Computed values

Crystal, Space group, Case, Functional, Remark, Result, expt.
2H-SnS₂, "P-3m1, trigonal", under biaxial strain of -1% in the (0001) plane, PBEsol on HSE06 bands + spin-orbit coupling, -, isotropically averaged electron mobility μe at 300 K 71.13 cm² V⁻¹ s⁻¹; average electron mobility μe parallel to the strain plane at 300 K 77.39 cm² V⁻¹ s⁻¹; electron mobility μe normal to the strain plane at 300 K 58.61 cm² V⁻¹ s⁻¹; p-type carrier mobility at 300 K (orientational average) 12.74 cm² V⁻¹ s⁻¹; hole mobility at 300 K averaged over directions in the strained plane 7.210 cm² V⁻¹ s⁻¹; out-of-plane hole mobility at 300 K (normal to the strain plane) 23.79 cm² V⁻¹ s⁻¹, "unstrained SnS2 (P-3m1): electron mobility = 51.5 cm²/(V s) (295 K, Hall mobility, highest value in a review's table)"
wurtzite BP, P63mc, -3.6% biaxial strain in the (11-20) plane, PBEsol on HSE06 bands + spin-orbit coupling, doubtful, isotropically averaged electron mobility μe at 300 K 873.4 cm² V⁻¹ s⁻¹; average electron mobility μe parallel to the strain plane at 300 K 329.6 cm² V⁻¹ s⁻¹; electron mobility μe normal to the strain plane at 300 K 1961 cm² V⁻¹ s⁻¹; out-of-plane hole mobility at 300 K (normal to the strain plane) 3434 cm² V⁻¹ s⁻¹, "BP (F-43m): hole mobility = 500 cm²/(V s) (1e+18 carriers per cm³, 295 K); unstrained BP (F-43m): electron mobility = 120 cm²/(V s) (300 K, drift mobility, purest material)"
tetragonal AlGa₂N₃, "I-4m2, tetragonal", under biaxial strain of +0.5% in the (001) plane, PBEsol on HSE06 bands + spin-orbit coupling, -, isotropically averaged electron mobility μe at 300 K 1246 cm² V⁻¹ s⁻¹; average electron mobility μe parallel to the strain plane at 300 K 1239 cm² V⁻¹ s⁻¹; electron mobility μe normal to the strain plane at 300 K 1261 cm² V⁻¹ s⁻¹; p-type carrier mobility at 300 K (orientational average) 57.52 cm² V⁻¹ s⁻¹; hole mobility at 300 K averaged over directions in the strained plane 58.83 cm² V⁻¹ s⁻¹; out-of-plane hole mobility at 300 K (normal to the strain plane) 54.89 cm² V⁻¹ s⁻¹, -
zinc-blende BAs, -, -, PBEsol on HSE06 bands + spin-orbit coupling, -, isotropically averaged electron mobility μe at 300 K 1346 cm² V⁻¹ s⁻¹; average electron mobility μe parallel to the strain plane at 300 K 1346 cm² V⁻¹ s⁻¹; electron mobility μe normal to the strain plane at 300 K 1346 cm² V⁻¹ s⁻¹; p-type carrier mobility at 300 K (orientational average) 2144 cm² V⁻¹ s⁻¹; hole mobility at 300 K averaged over directions in the strained plane 2144 cm² V⁻¹ s⁻¹; out-of-plane hole mobility at 300 K (normal to the strain plane) 2144 cm² V⁻¹ s⁻¹, -
w-BN, "P6₃mc, hexagonal", under biaxial strain of +1.6% in the (11-20) plane, PBEsol on HSE06 bands + spin-orbit coupling, -, isotropically averaged electron mobility μe at 300 K 1759 cm² V⁻¹ s⁻¹; average electron mobility μe parallel to the strain plane at 300 K 1730 cm² V⁻¹ s⁻¹; electron mobility μe normal to the strain plane at 300 K 1818 cm² V⁻¹ s⁻¹; p-type carrier mobility at 300 K (orientational average) 567.1 cm² V⁻¹ s⁻¹; hole mobility at 300 K averaged over directions in the strained plane 323.2 cm² V⁻¹ s⁻¹; out-of-plane hole mobility at 300 K (normal to the strain plane) 1055 cm² V⁻¹ s⁻¹, "BN (cubic, F-43m): hole mobility = 500 cm²/(V s) (300 K, p-type, acceptor concentration 5e18 cm-3); unstrained BN (cubic, F-43m): electron mobility = 200 cm²/(V s) (300 K)"
InP, -, +3% [001] uniaxial strain, PBEsol on HSE06 bands + spin-orbit coupling, -, isotropically averaged electron mobility μe at 300 K 3852 cm² V⁻¹ s⁻¹; μe along the stress axis at 300 K 3749 cm² V⁻¹ s⁻¹; mean electron mobility transverse to the applied stress at 300 K 3904 cm² V⁻¹ s⁻¹; p-type carrier mobility at 300 K (orientational average) 241.4 cm² V⁻¹ s⁻¹; hole mobility along the stress direction at 300 K 207.6 cm² V⁻¹ s⁻¹; average hole mobility perpendicular to the stress at 300 K 258.4 cm² V⁻¹ s⁻¹, "unstrained InP (F-43m): electron mobility = 4500 cm²/(V s) (298 K, representative value), hole mobility = 150 cm²/(V s) (295 K)"
rock-salt MgSe, Fm-3m, -, PBEsol on HSE06 bands + spin-orbit coupling, -, isotropically averaged electron mobility μe at 300 K 146.1 cm² V⁻¹ s⁻¹; p-type carrier mobility at 300 K (orientational average) 23.82 cm² V⁻¹ s⁻¹, -
rhombohedral GaBP₂, "R3m, rhombohedral", under biaxial strain of +3% in the (0001) plane, PBEsol on HSE06 bands + spin-orbit coupling, -, isotropically averaged electron mobility μe at 300 K 229.5 cm² V⁻¹ s⁻¹; average electron mobility μe parallel to the strain plane at 300 K 245.6 cm² V⁻¹ s⁻¹; electron mobility μe normal to the strain plane at 300 K 197.4 cm² V⁻¹ s⁻¹; p-type carrier mobility at 300 K (orientational average) 429.0 cm² V⁻¹ s⁻¹; hole mobility at 300 K averaged over directions in the strained plane 537.1 cm² V⁻¹ s⁻¹; out-of-plane hole mobility at 300 K (normal to the strain plane) 212.8 cm² V⁻¹ s⁻¹, -
ZnO, -, under biaxial strain of +0.5% in the (0001) plane, PBEsol on HSE06 bands + spin-orbit coupling, -, isotropically averaged electron mobility μe at 300 K 300.2 cm² V⁻¹ s⁻¹; average electron mobility μe parallel to the strain plane at 300 K 324.8 cm² V⁻¹ s⁻¹; electron mobility μe normal to the strain plane at 300 K 250.9 cm² V⁻¹ s⁻¹, "ZnO (P63mc): electron mobility = 190 cm²/(V s) (9e+16 carriers per cm³, 298 K, Hall mobility, n-type, before plasma treatment, van der Pauw)"
ScInN2, P3m1, -3% biaxial strain in the (0001) plane, PBEsol on HSE06 bands + spin-orbit coupling, -, isotropically averaged electron mobility μe at 300 K 640.6 cm² V⁻¹ s⁻¹; average electron mobility μe parallel to the strain plane at 300 K 739.6 cm² V⁻¹ s⁻¹; electron mobility μe normal to the strain plane at 300 K 442.6 cm² V⁻¹ s⁻¹; p-type carrier mobility at 300 K (orientational average) 23.81 cm² V⁻¹ s⁻¹; hole mobility at 300 K averaged over directions in the strained plane 35.19 cm² V⁻¹ s⁻¹, -
B3 BeS, -, -1.5% [111] uniaxial strain, PBEsol on HSE06 bands + spin-orbit coupling, -, isotropically averaged electron mobility μe at 300 K 596.6 cm² V⁻¹ s⁻¹; μe along the stress axis at 300 K 584.6 cm² V⁻¹ s⁻¹; mean electron mobility transverse to the applied stress at 300 K 602.6 cm² V⁻¹ s⁻¹; p-type carrier mobility at 300 K (orientational average) 271.9 cm² V⁻¹ s⁻¹; hole mobility along the stress direction at 300 K 565.2 cm² V⁻¹ s⁻¹; average hole mobility perpendicular to the stress at 300 K 125.2 cm² V⁻¹ s⁻¹, -
AlB2N3, I-4m2, +0.8% biaxial strain in the (001) plane, PBEsol on HSE06 bands + spin-orbit coupling, -, isotropically averaged electron mobility μe at 300 K 544.8 cm² V⁻¹ s⁻¹; average electron mobility μe parallel to the strain plane at 300 K 561.5 cm² V⁻¹ s⁻¹; electron mobility μe normal to the strain plane at 300 K 511.4 cm² V⁻¹ s⁻¹; p-type carrier mobility at 300 K (orientational average) 75.54 cm² V⁻¹ s⁻¹; hole mobility at 300 K averaged over directions in the strained plane 80.16 cm² V⁻¹ s⁻¹; out-of-plane hole mobility at 300 K (normal to the strain plane) 66.29 cm² V⁻¹ s⁻¹, -
zinc-blende GaAs, F-43m, -, PBEsol on HSE06 bands + spin-orbit coupling, -, isotropically averaged electron mobility μe at 300 K 9182 cm² V⁻¹ s⁻¹; p-type carrier mobility at 300 K (orientational average) 399.6 cm² V⁻¹ s⁻¹, "electron mobility = 8500 cm²/(V s) (ZnS type), hole mobility = 400 cm²/(V s) (300 K, handbook's upper value for pure samples)"
zinc-blende ZnS, F-43m, -, PBEsol on HSE06 bands + spin-orbit coupling, -, isotropically averaged electron mobility μe at 300 K 459.5 cm² V⁻¹ s⁻¹; μe along the stress axis at 300 K 459.5 cm² V⁻¹ s⁻¹; mean electron mobility transverse to the applied stress at 300 K 459.5 cm² V⁻¹ s⁻¹; p-type carrier mobility at 300 K (orientational average) 47.75 cm² V⁻¹ s⁻¹; hole mobility along the stress direction at 300 K 47.75 cm² V⁻¹ s⁻¹; average hole mobility perpendicular to the stress at 300 K 47.75 cm² V⁻¹ s⁻¹, "electron mobility = 180 cm²/(V s) (sphalerite, 298 K), hole mobility = 0.001 m²/(V s) (cubic, 298 K)"
tetragonal ordered Mg₀.₇₅Zn₀.₂₅O, "I4/mmm, tetragonal", -, PBEsol on HSE06 bands + spin-orbit coupling, -, isotropically averaged electron mobility μe at 300 K 248.4 cm² V⁻¹ s⁻¹; 300 K electron mobility parallel to the basal plane 255.9 cm² V⁻¹ s⁻¹; mobility of electrons parallel to the c axis at T = 300 K 233.5 cm² V⁻¹ s⁻¹; average electron mobility μe parallel to the strain plane at 300 K 255.9 cm² V⁻¹ s⁻¹; electron mobility μe normal to the strain plane at 300 K 233.5 cm² V⁻¹ s⁻¹, -
antifluorite Rb2S, Fm-3m, at 4 GPa, PBEsol on HSE06 bands + spin-orbit coupling, -, isotropically averaged electron mobility μe at 300 K 80.10 cm² V⁻¹ s⁻¹, -
rutile SnO₂, "P4₂/mnm, tetragonal", pressurized to 6 GPa, PBEsol on HSE06 bands + spin-orbit coupling, -, isotropically averaged electron mobility μe at 300 K 298.5 cm² V⁻¹ s⁻¹; 300 K electron mobility parallel to the basal plane 253.4 cm² V⁻¹ s⁻¹; mobility of electrons parallel to the c axis at T = 300 K 388.7 cm² V⁻¹ s⁻¹, "SnO2 (P42/mnm) at ambient pressure: electron mobility = 260 cm²/(V s) (approximate); SnO2 (cassiterite, P42/mnm) at ambient pressure: electron mobility = 255 cm²/(V s) (lattice mobility); SnO2 (rutile, P42/mnm) at ambient pressure: electron mobility = 240 cm²/(V s) (single crystal, 300 K, Hall mobility)"
BeHgS2, R3m, +1.2% uniaxial strain along [0001], PBEsol on HSE06 bands + spin-orbit coupling, -, isotropically averaged electron mobility μe at 300 K 299.5 cm² V⁻¹ s⁻¹; μe along the stress axis at 300 K 420.0 cm² V⁻¹ s⁻¹; mean electron mobility transverse to the applied stress at 300 K 239.2 cm² V⁻¹ s⁻¹; p-type carrier mobility at 300 K (orientational average) 24.38 cm² V⁻¹ s⁻¹; hole mobility along the stress direction at 300 K 17.88 cm² V⁻¹ s⁻¹; average hole mobility perpendicular to the stress at 300 K 27.63 cm² V⁻¹ s⁻¹, -
B1 CaTe, -, -, PBEsol on HSE06 bands + spin-orbit coupling, -, isotropically averaged electron mobility μe at 300 K 93.28 cm² V⁻¹ s⁻¹; p-type carrier mobility at 300 K (orientational average) 77.38 cm² V⁻¹ s⁻¹, -
trigonal ordered In₀.₅Ga₀.₅N, "P3m1, trigonal", under biaxial strain of +1.2% in the (0001) plane, PBEsol on HSE06 bands + spin-orbit coupling, -, isotropically averaged electron mobility μe at 300 K 1741 cm² V⁻¹ s⁻¹; average electron mobility μe parallel to the strain plane at 300 K 1696 cm² V⁻¹ s⁻¹; electron mobility μe normal to the strain plane at 300 K 1830 cm² V⁻¹ s⁻¹; p-type carrier mobility at 300 K (orientational average) 46.23 cm² V⁻¹ s⁻¹; hole mobility at 300 K averaged over directions in the strained plane 53.21 cm² V⁻¹ s⁻¹; out-of-plane hole mobility at 300 K (normal to the strain plane) 32.26 cm² V⁻¹ s⁻¹, -
diamond-cubic Ge, Fd-3m, at 2 GPa, PBEsol on HSE06 bands + spin-orbit coupling, -, isotropically averaged electron mobility μe at 300 K 3151 cm² V⁻¹ s⁻¹; p-type carrier mobility at 300 K (orientational average) 1940 cm² V⁻¹ s⁻¹, "Ge (Fd-3m) at ambient pressure: hole mobility = 1900 cm²/(V s) (295 K); Ge (diamond cubic, Fd-3m) at ambient pressure: electron mobility = 0.39 m²/(V s) (298 K)"
BaGaGeH, P3m1, -, PBEsol on HSE06 bands + spin-orbit coupling, -, isotropically averaged electron mobility μe at 300 K 313.6 cm² V⁻¹ s⁻¹; 300 K electron mobility parallel to the basal plane 423.7 cm² V⁻¹ s⁻¹; mobility of electrons parallel to the c axis at T = 300 K 93.42 cm² V⁻¹ s⁻¹; p-type carrier mobility at 300 K (orientational average) 262.9 cm² V⁻¹ s⁻¹; basal-plane hole mobility at 300 K 327.5 cm² V⁻¹ s⁻¹; c-axis hole mobility at 300 K 133.7 cm² V⁻¹ s⁻¹, -
tetragonal AlB₃N₄, "P-4m2, tetragonal", under biaxial strain of -0.75% in the (100) plane, PBEsol on HSE06 bands + spin-orbit coupling, -, isotropically averaged electron mobility μe at 300 K 375.2 cm² V⁻¹ s⁻¹; average electron mobility μe parallel to the strain plane at 300 K 421.8 cm² V⁻¹ s⁻¹; electron mobility μe normal to the strain plane at 300 K 282.1 cm² V⁻¹ s⁻¹; p-type carrier mobility at 300 K (orientational average) 70.21 cm² V⁻¹ s⁻¹; hole mobility at 300 K averaged over directions in the strained plane 97.79 cm² V⁻¹ s⁻¹; out-of-plane hole mobility at 300 K (normal to the strain plane) 15.06 cm² V⁻¹ s⁻¹, -
tetragonal Al₂ScN₃, "I-4m2, tetragonal", -0.5% [110] uniaxial strain, PBEsol on HSE06 bands + spin-orbit coupling, -, isotropically averaged electron mobility μe at 300 K 454.6 cm² V⁻¹ s⁻¹; μe along the stress axis at 300 K 467.4 cm² V⁻¹ s⁻¹; mean electron mobility transverse to the applied stress at 300 K 448.1 cm² V⁻¹ s⁻¹; p-type carrier mobility at 300 K (orientational average) 22.70 cm² V⁻¹ s⁻¹; hole mobility along the stress direction at 300 K 19.87 cm² V⁻¹ s⁻¹; average hole mobility perpendicular to the stress at 300 K 24.11 cm² V⁻¹ s⁻¹, -
rhombohedral AlBNAs, "R3m, rhombohedral", under biaxial strain of -3% in the (0001) plane, PBEsol on HSE06 bands + spin-orbit coupling, -, isotropically averaged electron mobility μe at 300 K 414.5 cm² V⁻¹ s⁻¹; average electron mobility μe parallel to the strain plane at 300 K 374.6 cm² V⁻¹ s⁻¹; electron mobility μe normal to the strain plane at 300 K 494.4 cm² V⁻¹ s⁻¹, -
trigonal ordered Mg₀.₅Zn₀.₅Se, "P3m1, trigonal", under biaxial strain of -1.5% in the (0001) plane, PBEsol on HSE06 bands + spin-orbit coupling, -, isotropically averaged electron mobility μe at 300 K 488.0 cm² V⁻¹ s⁻¹; average electron mobility μe parallel to the strain plane at 300 K 503.8 cm² V⁻¹ s⁻¹; electron mobility μe normal to the strain plane at 300 K 456.4 cm² V⁻¹ s⁻¹; p-type carrier mobility at 300 K (orientational average) 51.14 cm² V⁻¹ s⁻¹; hole mobility at 300 K averaged over directions in the strained plane 67.02 cm² V⁻¹ s⁻¹; out-of-plane hole mobility at 300 K (normal to the strain plane) 19.38 cm² V⁻¹ s⁻¹, -
2H-SiC, "P6₃mc, hexagonal", -, PBEsol on HSE06 bands + spin-orbit coupling, -, isotropically averaged electron mobility μe at 300 K 1589 cm² V⁻¹ s⁻¹; mobility of electrons parallel to the c axis at T = 300 K 2142 cm² V⁻¹ s⁻¹; p-type carrier mobility at 300 K (orientational average) 132.9 cm² V⁻¹ s⁻¹; basal-plane hole mobility at 300 K 139.5 cm² V⁻¹ s⁻¹; c-axis hole mobility at 300 K 119.6 cm² V⁻¹ s⁻¹, "SiC (4H, P63mc): electron mobility = 1000 cm²/(V s) (along c, 298 K, light doping, 1e14 cm-3), hole mobility = 120 cm²/(V s) (in the basal plane, 298 K), hole mobility = 115 cm²/(V s) (along c, 298 K, light doping, 1e14 cm-3); SiC (phase not stated): hole mobility = 40 cm²/(V s) (300 K, drift mobility, highest value obtained); SiC (α): electron mobility = 400 cm²/(V s) (300 K, pure material, phonon-limited)"
hexagonal Li₃P, "P6₃/mmc, hexagonal", under biaxial strain of +1% in the (11-20) plane, PBEsol on HSE06 bands + spin-orbit coupling, -, isotropically averaged electron mobility μe at 300 K 231.8 cm² V⁻¹ s⁻¹; average electron mobility μe parallel to the strain plane at 300 K 239.8 cm² V⁻¹ s⁻¹; electron mobility μe normal to the strain plane at 300 K 215.9 cm² V⁻¹ s⁻¹; p-type carrier mobility at 300 K (orientational average) 51.16 cm² V⁻¹ s⁻¹; hole mobility at 300 K averaged over directions in the strained plane 32.12 cm² V⁻¹ s⁻¹; out-of-plane hole mobility at 300 K (normal to the strain plane) 89.24 cm² V⁻¹ s⁻¹, -
YScInN3, P3m1, -, PBEsol on HSE06 bands + spin-orbit coupling, -, isotropically averaged electron mobility μe at 300 K 171.8 cm² V⁻¹ s⁻¹; 300 K electron mobility parallel to the basal plane 177.9 cm² V⁻¹ s⁻¹; mobility of electrons parallel to the c axis at T = 300 K 159.6 cm² V⁻¹ s⁻¹; p-type carrier mobility at 300 K (orientational average) 114.2 cm² V⁻¹ s⁻¹; basal-plane hole mobility at 300 K 99.45 cm² V⁻¹ s⁻¹; c-axis hole mobility at 300 K 143.7 cm² V⁻¹ s⁻¹, -
tetragonal ordered Mg₀.₅Zn₀.₅O, "P4/mmm, tetragonal", sheared by +1.5% between the [001] and [100] axes, PBEsol on HSE06 bands + spin-orbit coupling, -, isotropically averaged electron mobility μe at 300 K 314.9 cm² V⁻¹ s⁻¹, -
rutile-type SiO₂, -, pressurized to 8 GPa, PBEsol on HSE06 bands + spin-orbit coupling, -, isotropically averaged electron mobility μe at 300 K 370.7 cm² V⁻¹ s⁻¹; 300 K electron mobility parallel to the basal plane 332.1 cm² V⁻¹ s⁻¹; mobility of electrons parallel to the c axis at T = 300 K 447.7 cm² V⁻¹ s⁻¹, "SiO2 (amorphous, vitreous) at ambient pressure: electron mobility = 20 cm²/(V s) (approximate value)"
tetragonal SiS₂, "I-42d, tetragonal", under biaxial strain of -1.5% in the (001) plane, PBEsol on HSE06 bands + spin-orbit coupling, -, isotropically averaged electron mobility μe at 300 K 138.2 cm² V⁻¹ s⁻¹; average electron mobility μe parallel to the strain plane at 300 K 129.2 cm² V⁻¹ s⁻¹; electron mobility μe normal to the strain plane at 300 K 156.3 cm² V⁻¹ s⁻¹; p-type carrier mobility at 300 K (orientational average) 23.27 cm² V⁻¹ s⁻¹; hole mobility at 300 K averaged over directions in the strained plane 24.16 cm² V⁻¹ s⁻¹; out-of-plane hole mobility at 300 K (normal to the strain plane) 21.50 cm² V⁻¹ s⁻¹, -